Crystal & Symmetry & System & Functional & Remark & Result & observed \\
\hline
Hf3S5Se & Cm & +0.75% shear strain between [010] and [100] & HLE17 & doubtful & average electron effective mass 0.69 m₀ & - \\
Pb6Cd4Se4TeS5 & Pm & -1.5% uniaxial strain along [100] & PBEsol & - & atomic volume 24.9 Å^3/atom & - \\
CuInSbS4 & Imma & - & r²SCAN & - & atomic volume 21.3 Å^3/atom & - \\
SnInBiTe4 & - & freestanding sheet, +1% uniaxial strain along a shortest lattice vector & AM05 & - & calculated minimum direct band gap 0.686 eV & - \\
PbSn4Se5 & C2/m & +1.2% biaxial strain in the (001) plane & r²SCAN & - & E(ε) − E(0) 2.424 meV per atom; average in-plane normal stress (+ tensile, − compressive) 1.181 GPa & - \\
Pt5S3Se6Te & P3m1 & - & rev-vdW-DF2 & - & atomic volume 20.1 Å^3/atom & - \\
GaBP2 & P-4m2 & on the lattice of GaBAs2 & GW (G0W0 from HSE06) & - & calculated band gap 1.86 eV & - \\
Ti2MoGe2Si4 & C222 & -0.75% biaxial strain in the (100) plane & r²SCAN & - & calculated band gap 0.00 eV & - \\
Ni2Se3 & P21/m & - & PBEsol & - & formation energy -0.31 eV per atom & - \\
CrFe2Si3 & Cmmm & - & vdW-DF2 & - & density of states within about 0.2 eV of the Fermi energy 0.527 states/eV per atom; degree of spin polarisation around EF -12.53 %; highest spin magnetic moment among all atomic sites 1.607 μ_B & - \\
SrPtAs2 & Cmcm & - & PET-OMat-S (machine-learned potential) & - & G_Hill 32.69 GPa; aggregate Young's modulus Y (VRH) 86.21 GPa; ν_VRH 0.319; longitudinal wave velocity of the polycrystalline aggregate 3.922 km s⁻¹; polycrystalline transverse sound velocity 2.024 km s⁻¹; θD^el 239.0 K & - \\
Li2Nb2Se3S & P3m1 & - & r²SCAN & - & harmonic mean of the directional hole effective masses 0.629 m₀; G_Hill 52.63 GPa; aggregate Young's modulus Y (VRH) 128.1 GPa; second-order elastic constant C11 171.2 GPa; second-order elastic constant C12 45.81 GPa & - \\
Cs2InCrBr6 & Fm-3m & - & HSE06 & not the ground state & average electron effective mass 0.36 m₀ & - \\
SnAg2SbBi2 & Cm & - & PBEsol & without LO-TO splitting & top zone-centre optical mode 123 cm-1 & - \\
LiMgPdSn & F-43m & - & r²SCAN & - & atomic volume 16.8 Å^3/atom & volume 16.54 Å³/atom (diffraction) \\
PdCo2NiGe4 & Pm & - & PBEsol & - & formation energy -0.36 eV per atom & - \\
Fe2PtAgNi4 & P4/mmm & - & LDA & - & atomic volume 11.7 Å^3/atom & - \\
Fe7Cu & Fm-3m & - & PBEsol & doubtful & bulk modulus B 213 GPa & - \\
Sn3Ge2Si7 & P3m1 & +2% biaxial strain in the (11-20) plane & MACE-MPA-0 (machine-learned potential) & - & E(ε) − E(0) 7.496 meV per atom; average in-plane normal stress (+ tensile, − compressive) 2.401 GPa & - \\
MnCo7 & P4/mmm & - & SevenNet-l3i5 (machine-learned potential) & - & θD^el 468.7 K & - \\
Rb2AgF5 & P4/mmm & -0.5% uniaxial strain along [100] & PET-OMat-S (machine-learned potential) & - & atomic volume 21.0 Å^3/atom & - \\
PbBe3S3Se & Pmm2 & - & HSE06 & - & calculated minimum direct band gap 1.728 eV & - \\
Sr2ZrO2S2 & I4/mmm & - & LDA & - & static dielectric constant κ 31.3 & - \\
PbSn2ZnTe4 & P2/m & - & PET-OMat-S (machine-learned potential) & - & formation energy -0.27 eV per atom & - \\
Rb2ZnSnTe4 & I-42m & - & PET-OMAD-S+D3(BJ) (machine-learned potential) & - & atomic volume 31.2 Å^3/atom & - \\
CdFeC2O6 & R-3 & spins alternating (10-11) planes & PBEsol & - & total magnetic moment per atom 0.00 Bohr magnetons per atom & - \\
Pb2CdO2I2 & C2/m & - & vdW-DF-cx & without LO-TO splitting & top zone-centre optical mode 454 cm-1 & - \\
PbSnTe2 & P-1 & P-1 order & HSE06 & - & calculated band gap 0.60 eV & - \\
ScBiO3 & Cc & at 2.5 GPa & PBEsol & - & calculated minimum direct band gap 2.674 eV & - \\
NaHF2 & R-3m & - & HSE06 & - & formation energy -2.34 eV per atom & formation enthalpy -216.6 kcal/mol, or -2.348 eV/atom (298 K) \\
CClN & I4mm & at 1.5 GPa & MS0 & - & average electron effective mass 1.13 m₀ & - \\
Mn8Co10NiPd & I4/mmm & at 7.5 GPa & r²SCAN & - & total magnetic moment per atom 1.84 Bohr magnetons per atom & - \\